{"formula": "YRuSn3", "sg": "I4mm", "xc": "r2SCAN", "Y 4d electron count per atom (filled states)": 2.0, "occupied Y 4d band centre relative to E_F [eV]": -2.16, "Ru 4d electron count per atom (filled states)": 7.7, "occupied Ru 4d band centre relative to E_F [eV]": -2.25, "Sn 5s electron count per atom (filled states)": 1.4, "occupied Sn 5s band centre relative to E_F [eV]": -7.56}
{"formula": "Na4CoTeO6", "sg": "P2/c", "xc": "r2SCAN+U", "atomic volume [Å³ per atom]": 11.6, "expt.": "volume 11.65 Å³/atom (293 K, diffraction)"}
{"formula": "ScHfNi2Al4", "sg": "Amm2", "xc": "r2SCAN", "reflectivity (450 nm) [%]": 47, "reflectivity (550 nm) [%]": 53, "reflectivity (633 nm) [%]": 56, "reflectivity (650 nm) [%]": 57}
{"formula": "LaCuAl2Si", "sg": "I4mm", "xc": "r2SCAN", "main component V_zz of the EFG tensor at Si [×10²¹ V/m²]": -0.18, "silicon electric field gradient (EFG) asymmetry parameter": 0.00}